DFT results

PBEsol, with the gap widened to HSE06's run on cubic boron arsenide finished: ε_∞ (scissor-corrected to the HSE06 gap) = 8.8, static relative permittivity ε_r with the bandgap opened to match HSE06 = 8.9
DFT-r2SCAN run on parawollastonite-type cadmium metasilicate finished: calculated energy band gap = 3.32 eV [experimental value: band gap 5.1 eV (powder, 10 K, synchrotron UV-VUV luminescence excitation edge)]
an independent-particle absorption spectrum (r2SCAN, shifted to G0W0's gap) run on Ba2CaZn2As2F4 in I4/mmm, gap: G0W0, wavelength: 193, thickness: 500 finished: calculated absorption onset offset E_onset − E_g = 1.38 eV, index of refraction at 193 nm = 1.38, birefringence at 193 nm = 0.172
r2SCAN+rVV10 run on triclinic Sr2RuPbC24H24Cl8 in P-1, No. 2 finished: modulus of rigidity = 32 GPa, tensile modulus = 78 GPa
r2SCAN+U run on (11-1) monoclinic Lu2MoO6 surface in P2/c, No. 13 finished: surface energy = 1.10 J/m²
DFT-r2SCAN run on rhombohedral ordered Hf0.5Ti0.5C in R-3m, No. 166 finished: mass density = 9.16 g/cm³, energy above the convex hull of competing phases = 48 meV atom⁻¹, cohesive energy per atom = 7.57 eV per atom, electronic density of states at the Fermi level N(E_F) = 0.12 per eV per atom
DFT-PBEsol run on (210) cubic TiW surface in Fd-3m, No. 227 finished: work function Φ = 4.06 eV
r2SCAN+DMFT at 600 K with no U on the anions run on CrTiN2 in R-3m, double counting: following, bands: r2scan, kelvin: 600, wavelength: 5000 finished: E_g from paramagnetic DMFT optics = 0.0 eV, reflectance at a wavelength of 5000 nm from dynamical mean-field theory = 79 %, α_DMFT(λ = 5000 nm) = 21.3 per μm, DMFT optical conductivity integrated up to 0.5 eV, normalized to the band-structure value = 46 %, DMFT solar absorptance of a flat surface = 49 %, daylight transmittance of a 10 nm film of the metal from dynamical mean-field theory = 36 %